When cubic Ni₃ZnO₄ (space group Pm-3n, #223) is calculated with r2SCAN, the density of electronic states g(E) within roughly 0.4 eV on either side of the Fermi level is 0.251 states/eV per atom.

When orthorhombic Mo₂Ru₅Co (space group Amm2, #38) is calculated with PBE, the maximum first-shell bond length around ruthenium is 2.799 Å.

We ran WC on tetragonal Si₃C (space group P-4m2, #115) (ε_biax = +3.6% in the (001) plane, all other strains zero) and found that its density of electronic states g(E) within roughly 0.2 eV on either side of the Fermi level is 0.075 states/eV per atom.

When Ga (space group R-3m) is calculated with PBEsol, the V/N is 21.6 Å³ per atom. Experiment gives Ga (Cmcm) a volume of 18.68 Å³/atom (257 K, diffraction).

We ran r2SCAN on rhombohedral PtCu₆ (space group R-3m, #166) (at a pressure of 2.5 GPa) and found that its cell length a is 2.606 Å, its unit-cell parameter c is 43.24 Å, its D_calc is 11.29 g/cm³, its average nearest-neighbor distance is 2.515 Å, its shortest Cu nearest-neighbour distance is 2.497 Å and its maximum first-shell bond length around copper is 2.670 Å.

When monoclinic Ti₄N₄SO (space group Cm, #8) (+2.25% [001]/[010] shear strain) is calculated with PBEsol, the computed smallest direct gap is 2.078 eV.

When rhombohedral Si₄C₃Ge (space group R3m, #160) is calculated with rVV10, the formation enthalpy is 0.05 eV atom⁻¹.

We ran r2SCAN on rhombohedral Hf₂NbTi₂C₅ (space group R3m, #160) (ε_biax = +1.5% in the (0001) plane, all other strains zero) and found that its density of electronic states g(E) within roughly 0.2 eV on either side of the Fermi level is 0.218 states/eV per atom, its energy relative to the unstrained structure is 10.01 meV per atom and its mean biaxial stress (tension positive) is 9.326 GPa.

When tetragonal Bi₂NiAlO₆ (space group P4/mmm, #123) is calculated with SevenNet-l3i5 (machine-learned potential), the lowest zone-centre optic mode frequency (negative when imaginary) is -192.8 cm-1.

We ran PBEsol on tetragonal KBiTi₂O₆ (space group P4/mmm, #123) (at a pressure of 2.5 GPa) and found that its ΔV/V0 is -1.279 %.

We ran r2SCAN on orthorhombic TaMoW₂ (space group Pmmm, #47) (with the lattice vectors of TaNbW₂) and found that its density of electronic states g(E) within roughly 0.2 eV on either side of the Fermi level is 0.381 states/eV per atom and its mean magnitude of the group velocity on the Fermi surface is 7.474 10⁵ m/s.

When orthorhombic Sn₂TiSiO₈ (space group Cmm2, #35) is calculated with MACE-MPA-0 (machine-learned potential), the V/N is 10.8 Å³ per atom.